Simulation summary

Pr3AsS5Cl2 in Cc, (010) surface; band alignment in G0W0 (on r²SCAN's bands) (remark: a learned potential puts a cut that couldn't be used 0.07 J/m² lower; 4f levels left out); G0W0 ionization potential 6.74 eV; electron affinity χ at the G_0W_0 level 3.13 eV; G0W0 hole injection barrier from rutile TiO2 -1.44 eV; minimum band offset relative to rutile TiO2 (G0W0) -1.44 eV; G0W0 conduction band offset at the most stable surface relative to rutile TiO2 1.65 eV
tetragonal V5Ge3 in I4/mcm; r2SCAN; incompressibility 143 GPa
monoclinic Nb3Te4S2 in C2/m; r²SCAN+rVV10; crystal density 6.35 g cm⁻³; signed distance to the hull of all other phases (positive above) 58 meV/atom; cohesive energy per atom 4.81 eV atom⁻¹; density of states at the Fermi energy 0.30 per eV per atom
orthorhombic Eu2Ni2Hg in Cmmm; r2SCAN; calculated energy gap 0.0 eV
orthorhombic Ta3S2 in Aem2; r²SCAN-L; crystal density 10.92 g cm⁻³; density of states at the Fermi energy 0.07 per eV per atom
orthorhombic LiBa3Ru2O9 in Cmcm; r2SCAN; heat of formation -2.2 eV atom⁻¹
cubic Gd3TlO (100) surface in Pm-3m; r²SCAN+rVV10; surface energy 1.2 J m⁻²
triclinic Cu8Ti15RuO40 in P1; HSE06 (remark: the magnetic order is undecided); magnetic moment 0.0 Bohr magnetons per atom
ScTi5N6 in C2/m; r²SCAN+rVV10; heat of formation -2.1 eV atom⁻¹
tetragonal Ca4Sb2Te in I-42d; HSE06; volume per atom 31 A^3/atom
orthorhombic SrTeO4 (strontium tellurate) in Pbcn, ion: O, by: vacancy, directions: 3; r²SCAN (on a learned potential's structures, which DFT didn't relax again where its forces were small, with any size correction from that potential's own relaxations) (remark: here with no correction for the supercell's size); 3D percolation barrier for vacancy-mediated O migration 3.11 eV
orthorhombic NdNi2In in Pmma; r2SCAN; heat of formation -0.4 eV atom⁻¹
kawazulite (Bi2Te2Se); optB88-vdW; calculated energy gap 0.2 eV [observed: band gap 0.26 eV (tetradymite, rhombohedral, powder, 300 K, diffuse reflectance FT-IR)]
tetragonal Ta3Te2 in I4/mmm; r²SCAN+D4; exfoliation energy per unit area 23.2 meV Å⁻²; exfoliation energy without dispersion correction 8.61 meV Å⁻²
orthorhombic LaMoO3 in Pnma; r2SCAN; maximum atomic magnetic moment μ_max 1.46 Bohr magnetons; J_s 0.00 T; energy of the lowest non-ferromagnetic order relative to the ferromagnetic state -213 meV per magnetic atom
monoclinic BaMo3O10 (barium trimolybdate) in P21/c, Mo-site Ta (TaMo); the study of a defect (r²SCAN, against HSE06's band edges); E_f(defect) at E_F = (E_V + E_C)/2 for the most favorable chemical potentials 2.07 eV
tetragonal Ag2GaBSe4 in I-4; DD-r²SCANH with spin-orbit coupling; calculated energy gap 2.0 eV
orthorhombic ordered Sn0.5Ge0.5O2 (110) surface in Cmmm; r²SCAN+rVV10; surface energy 1.6 J m⁻²
orthorhombic BiCrO3 (bismuth chromite) in Pnma; r²SCAN+U; magnetic moment 0.0 Bohr magnetons per atom [observed: BiCrO3 (C2/c): saturation moment per atom 0.01 μB (in a saturating field, approximate weak net moment of antiferromagnet, below 120 K)]
Bi7CuV8O32 in P1; r2SCAN; modulus of rigidity 34 GPa; E-modulus 88 GPa
BaAgZn in P63/mmc, (10-12) surface, slab: large; BEEF-vdW, on RPBE's structures (remark: relaxed again to a volume 8% larger than its try's); adsorption energy ΔE_H calculated with the BEEF-vdW functional -0.32 eV; CO adsorption energy (BEEF-vdW) -0.51 eV; ΔE_H* − ΔE_CO* (BEEF-vdW) 0.19 eV
PdAsSe in Pbcn, (100) surface; HSE06, as a correction to r²SCAN+rVV10; E_vac − E_VBM (HSE06) 5.81 eV; HSE06 electron affinity 4.70 eV
trigonal LaGaTeO6 in P312; r2SCAN; volume per atom 13 A^3/atom
monoclinic WO3 (tungsten(VI) oxide) in P21/c, start: r²SCAN; G0W0@r²SCAN; minimum direct band gap E_g (G0W0 on r2SCAN) 3.29 eV; G₀W₀/r²SCAN gap difference E_g(direct) − E_g(fundamental) 0.00 eV [observed: WO3 (monoclinic, P21/c): band gap 2.8 eV]
monoclinic Zr3BSe3 in P21/m; r2SCAN; volume per atom 21 A^3/atom
tetragonal Mg4Hg11TiSe16 in I-42m; r²SCAN+rVV10 (remark: the magnetic order is undecided); magnetic moment 0.1 Bohr magnetons per atom
orthorhombic MgSiAsP in I212121; r²SCAN+rVV10, with faces that a learned potential relaxed and DFT didn't; energy of formation of a 5 nm nanocrystal based on surface slabs optimised with an ML potential instead of DFT -0.288 eV atom⁻¹
orthorhombic Sr5Rh14B10 (010) surface in Fmmm; the study of adsorption in HSE06 (starting from r²SCAN's structures); HSE06 adsorption energy of CO -2.822 eV
cubic Mn5Ni8Ge3 in Pm-3m; r2SCAN; calculated energy gap 0.0 eV
monoclinic Zr3Ga3Al in C2/m; r²SCAN+rVV10; incompressibility 123 GPa
triclinic Ba8Ca8Mo7TeF56 in P1; r²SCAN+U; incompressibility 47 GPa
rhombohedral NaMo6Se8 in R-3, neutral vacancy on the Se sublattice (VSe), Se-rich; r2SCAN; formation enthalpy 2.6 eV